DFT results

At the PET-OMat-S (machine-learned potential) level, ZrPd<sub>2</sub>In<sub>5</sub> in I4/mmm, No. 139 shows a bulk elastic modulus of 80 GPa.
According to GFN1-xTB (tight binding), Ti4MoCN2 in P-6m2 has a bulk elastic modulus of 186 GPa.
At the PBEsol+D3(BJ) level, COS (carbonyl sulfide) in R3m, No. 160 shows a bulk elastic modulus of 7 GPa.
At the MACE-MPA-0 (machine-learned potential) level, AgCu<sub>3</sub>Al<sub>3</sub> in R3m, No. 160 shows a bulk elastic modulus of 102 GPa.
According to DFT-PBEsol, MgLa2Li3Al4 in P-4m2 has a bulk elastic modulus of 46 GPa.
According to SevenNet-l3i5 (machine-learned potential), AlCu<sub>5</sub> in P2/m, No. 10 has a bulk elastic modulus of 141 GPa.
According to rev-vdW-DF2, MgSn<sub>2</sub>Br<sub>6</sub> in C2/m, No. 12 has a bulk elastic modulus of 18 GPa.
At the DFT-PBEsol level, Sc<sub>3</sub>AlO in Pm-3m, No. 221 shows a bulk elastic modulus of 110 GPa.
At the rVV10 level, Hf<sub>4</sub>Se<sub>2</sub>TeS<sub>5</sub> in Cm, No. 8 shows a bulk elastic modulus of 34 GPa.
At the MACE-MPA-0 (machine-learned potential) level, Ag<sub>4</sub>Ru<sub>5</sub> in I4/mmm, No. 139 shows a bulk elastic modulus of 152 GPa.
At the DFT-PBEsol level, W<sub>4</sub>Ag in I4/m, No. 87 shows a bulk elastic modulus of 269 GPa.
At the PET-OMat-S (machine-learned potential) level, LaYNi<sub>4</sub>Si<sub>4</sub> in Cmmm, No. 65 shows a bulk elastic modulus of 126 GPa.
According to SevenNet-0 (machine-learned potential), NbVPt₁₄ in Imm2 has a bulk elastic modulus of 251 GPa.
According to DFT (r2SCAN), CaCdV<sub>2</sub>O<sub>7</sub> in C2, No. 5 has a bulk elastic modulus of 86 GPa.
According to MACE-MPA-0 (machine-learned potential), Cs₂ThBr₆ in Fm3̄m has a bulk elastic modulus of 8 GPa.
According to DFT-PBEsol, GaAlBSb<sub>3</sub> in Cc, No. 9 (71% unlike-species pairs, P1 ordering) has a bulk elastic modulus of 65 GPa.
At the MACE-MPA-0 (machine-learned potential) level, HfZrIr<sub>2</sub>Co<sub>2</sub>Cd<sub>2</sub> in P-4m2, No. 115 (same cell size and shape as HfZrIr<sub>2</sub>Co<sub>2</sub>In<sub>2</sub>) shows a bulk elastic modulus of 157 GPa.
At the MACE-MPA-0 (machine-learned potential) level, Rh<sub>2</sub>Al<sub>2</sub>Si in P-3m1, No. 164 (same cell size and shape as Co<sub>2</sub>Al<sub>2</sub>Si) shows a bulk elastic modulus of 350 GPa.
At the MACE-MPA-0 (machine-learned potential) level, Co<sub>2</sub>PdNi<sub>4</sub> in I4mm, No. 107 shows a bulk elastic modulus of 207 GPa.
According to DFT-PBEsol, Ca<sub>3</sub>Cu<sub>2</sub>Zn<sub>2</sub>P<sub>4</sub> in P-3m1, No. 164 has a bulk elastic modulus of 78 GPa.
According to MACE-MPA-0 (machine-learned potential), HfTiPd<sub>2</sub>Ge<sub>4</sub> in P4mm, No. 99 has a bulk elastic modulus of 125 GPa.
According to DFT (r2SCAN), rock-salt hafnium nitride has a bulk elastic modulus of 284 GPa. In the lab, it shows a bulk modulus of 306 GPa (rock salt).
At the PET-OMat-S (machine-learned potential) level, SrIrGaO<sub>6</sub> in P312, No. 149 shows a bulk elastic modulus of 86 GPa.
At the MACE-MPA-0+D3(BJ) (machine-learned potential) level, Sc<sub>2</sub>O<sub>3</sub> (scandium oxide) in P6<sub>3</sub>/mmc, No. 194 (same cell size and shape as Ga<sub>2</sub>O<sub>3</sub>) shows a bulk elastic modulus of 306 GPa. In experiments on unstrained Sc2O3 (Ia-3), the bulk modulus is 198 GPa (single crystal, equation of state).
At the MACE-MPA-0 (machine-learned potential) level, Pb<sub>3</sub>Nb<sub>2</sub>TiO<sub>9</sub> in P-3m1, No. 164 (same cell size and shape as Ba<sub>3</sub>Nb<sub>2</sub>TiO<sub>9</sub>) shows a bulk elastic modulus of 139 GPa.
According to DFT-PBEsol, Mg<sub>4</sub>PdPt<sub>2</sub> in R-3m, No. 166 has a bulk elastic modulus of 95 GPa.
At the HISS level, Mg2CoAl in P63/mmc shows a bulk elastic modulus of 79 GPa.
According to DFT-PBEsol, Cr<sub>4</sub>AgZnO<sub>8</sub> in F-43m, No. 216 has a bulk elastic modulus of 187 GPa.
At the SevenNet-l3i5 (machine-learned potential) level, Ba2SbBr in R-3m (on the lattice of Ba2BiBr) shows a bulk elastic modulus of 10 GPa.
At the DFT-PBEsol level, Au<sub>4</sub>Pb in I4/m, No. 87 shows a bulk elastic modulus of 118 GPa.
According to SevenNet-l3i5 (machine-learned potential), W<sub>5</sub>Al<sub>2</sub>C<sub>3</sub> in R-3m, No. 166 has a bulk elastic modulus of 244 GPa.
According to DFT-PBEsol, Sc<sub>4</sub>RuPd<sub>2</sub>Zn in R-3m, No. 166 has a bulk elastic modulus of 118 GPa.